Calculated properties

Ca<sub>2</sub>Au<sub>3</sub>Sb<sub>3</sub>O<sub>8</sub> in R32 by SevenNet-l3i5 (machine-learned potential) → lowest zone-center optical phonon frequency (negative if imaginary) -223.7 cm⁻¹
LaTaO<sub>4</sub> in P2/c, +0.5% [001] uniaxial strain by PBEsol → effective mass of electrons 1.62 m_0
W<sub>2</sub>CoNi in P4/mmm by rSCAN (remark: not the ground state; doubtful) → cell volume per atom 13.3 Å³ per atom
WFe<sub>2</sub>B<sub>4</sub> in Immm by PET-OMat-S (machine-learned potential) → polycrystalline shear modulus in the Voigt-Reuss-Hill approximation 168.3 GPa, Young's modulus (Voigt–Reuss–Hill average) 424.1 GPa, Poisson's ratio (Hill) 0.260, longitudinal acoustic velocity (polycrystalline average) 7.325 km s⁻¹, aggregate shear-wave velocity V<sub>S</sub> 4.173 km s⁻¹, θ<sub>D</sub> from the mean sound velocity 681.6 K
ZrSiO<sub>4</sub> in R-3m by SCAN (remark: doubtful: it includes the strain energy of another functional's geometry) → enthalpy of formation -3.10 eV atom⁻¹; vs experiment: ZrSiO4 (phase not stated): formation enthalpy -2034.7 kJ/mol (298 K)
CuNi<sub>3</sub> in Pm-3m by EAM (force field) → polycrystalline shear modulus in the Voigt-Reuss-Hill approximation 81.95 GPa, Young's modulus (Voigt–Reuss–Hill average) 211.5 GPa, elastic constant C<sub>11</sub> 231.4 GPa, elastic constant C<sub>12</sub> 136.6 GPa, elastic constant C<sub>44</sub> 118.3 GPa, Poisson's ratio (Hill) 0.290
Zr<sub>2</sub>PtCu in P4/mmm by SevenNet-l3i5 (machine-learned potential) → lowest zone-center optical phonon frequency (negative if imaginary) 46.90 cm⁻¹
Co2SeS in P-6m2 by PBEsol → density ρ 7.352 g/cm^3, average nearest-neighbour interatomic distance 2.335 angstrom, a 3.418 angstrom, lattice constant c 5.110 angstrom, average nearest-neighbor distance at the 6-coordinate Co site 2.351 angstrom
Ge<sub>6</sub>SSe<sub>3</sub>Te<sub>2</sub> in Pm by PBE (remark: doubtful: the gap is so narrow that the bands may be inverted) → effective mass of electrons 0.18 m_0
Hf<sub>2</sub>CrN<sub>3</sub> in C2/m, ordered variant in C2/m by r²SCAN → average DOS within approximately ±0.4 eV of the Fermi level 0.430 states/eV per atom, spin polarization around the Fermi energy 14.20 %, largest atomic spin magnetic moment 2.249 μB
La<sub>2</sub>FeTiO<sub>6</sub> in P4/mmm by CHGNet 0.3.0 (machine-learned potential) (remark: without LO-TO splitting) → highest-frequency Γ mode without LO–TO splitting 618 cm⁻¹
TiSiC2 in R3m, -0.8% uniaxial strain along [11-20] by PBE (remark: doubtful: the k-points may have missed a band edge, or a crossing of bands) → calculated band gap 1.22 eV
orthorhombic LaScO<sub>3</sub>, +1.5% [100] uniaxial strain by PBEsol → lowest zone-center optical phonon frequency (negative if imaginary) 89.55 cm⁻¹
zinc-blende ZnS in F-43m, +2% [111] uniaxial strain by LDA (remark: doubtful) → uniaxial stress (tension positive) 2.494 GPa
Au by PBE → average DOS within approximately ±0.2 eV of the Fermi level 0.290 states/eV per atom, mean Fermi velocity ⟨v<sub>F</sub>⟩ 13.31 10⁵ m/s, polycrystalline shear modulus in the Voigt-Reuss-Hill approximation 18.84 GPa, Young's modulus (Voigt–Reuss–Hill average) 54.10 GPa, elastic constant C<sub>11</sub> 155.1 GPa, elastic constant C<sub>12</sub> 132.9 GPa; vs experiment: shear modulus 27 GPa, Young's modulus 79 GPa (fcc, 293 K, annealed), C11 201.6 GPa (single crystal, 0 K), C12 157 GPa (fcc, single crystal, 298 K)
IrPdGe in P-62m by LDA → average DOS within approximately ±0.2 eV of the Fermi level 0.659 states/eV per atom